DFT results

| crystal | symmetry | system | functional | remark | result | lab value |
|---|---|---|---|---|---|---|
| TiSiO₄ | I-4 | - | QSGW | - | theoretical direct gap Eg,dir 9.099 eV | - |
| Sr2Ir2InSi | P4mm | - | DFT-HSE06 | - | lowest zone-center optical phonon frequency (negative if imaginary) 92.00 cm^-1 | - |
| ZrSn3S6Se2 | C2/m | - | DFT-PBEsol | - | bulk modulus B 38 GPa | - |
| D019 Ni₃In | - | - | N12 | - | theoretical VBM–CBM gap 0.00 eV | band gap = 0 eV (a metal, no gap) |
| W3MoRu2 | P4/mmm | - | DFT-PBEsol | without LO-TO splitting | highest-frequency Γ mode without LO–TO splitting 231 cm^-1 | - |
| lanthanum copper nitride La₃CuN | P4/mmm | - | DFT-r2SCAN | - | density 6.948 g/cc; mean nearest-neighbor separation 2.617 Å; a 3.801 Å; c-axis length 8.176 Å; average distance from the Cu site to its 8 nearest neighbors 3.169 Å | - |
| sodium lutetium sulfide NaLuS₂ | R-3m | -3% (0001) biaxial strain | DFT-r2SCAN | without LO-TO splitting | highest-frequency Γ mode without LO–TO splitting 306 cm^-1 | - |
| calcium silver zinc silicide CaAgZnSi₂ | I-4m2 | - | DFT-r2SCAN | - | cell volume per atom 18.4 A^3/atom | - |
| potassium silver fluoride KAgF₂ | P6₃/mmc | -1.5% (11-20) biaxial strain | r2SCAN+D3(BJ) | - | static dielectric constant ε0 7.0 | - |
| TlHBr | Immm | - | DFT-PBEsol | doubtful | cell volume per atom 29.4 A^3/atom | - |
| Li3PO4 | I-42m | - | PET-OMat-S (machine-learned potential) | - | cell volume per atom 9.9 A^3/atom | Li3PO4 (Pnma): volume = 9.83 Å³/atom (diffraction) |
| zirconium tin oxide Zr₆Sn₂O | P-3m1 | - | MACE-MPA-0 (machine-learned potential) | - | Voigt–Reuss–Hill shear modulus 45.49 GPa; modulus of elasticity (Hill average) 121.7 GPa; C11 184.4 GPa; C12 110.1 GPa; C13 81.09 GPa; C33 210.9 GPa | - |
| Sn₄TiS₄Se₆ | P3m1 | pressurized to 4 GPa | MGGAC | - | theoretical VBM–CBM gap 0.54 eV | - |
| Ca₃PIBr₂ | P4/mmm | fixed Ca₃AsIBr₂ cell | DFT-r2SCAN | without LO-TO splitting | highest-frequency Γ mode without LO–TO splitting 222 cm^-1 | - |
| B3N2P | Imm2 | +3.6% biaxial strain in the (100) plane, other dimensions held | r2SCANh | - | theoretical VBM–CBM gap 1.25 eV | - |
| lanthanum aluminum oxide La₆Al₂O | Fm-3m | - | DFT-r2SCAN | - | formation energy -0.81 eV atom⁻¹ | - |